Task: estimate the PBE result for TiTaOs₂ (P4/mmm, No. 123).
Answer: magnetic moment 0.00 μB/atom

In experiments on Ba2CoWO6 (Fm-3m), the saturation moment per atom is 0.21 μB (in a saturating field, 1.6 K, pulsed-field magnetization).
Task: estimate the PBE result for double perovskite Ba₂CoWO₆.
Answer: magnetic moment 0.00 μB/atom

Q: What does r2SCAN give for MnIrPt (P4mm, No. 99)?
A: The magnetic moment is 0.00 μB/atom.

Q: What does r2SCAN+U give for Cu₂FeVO₄ (P1̄, No. 2)?
A: The magnetic moment is 0.00 μB/atom.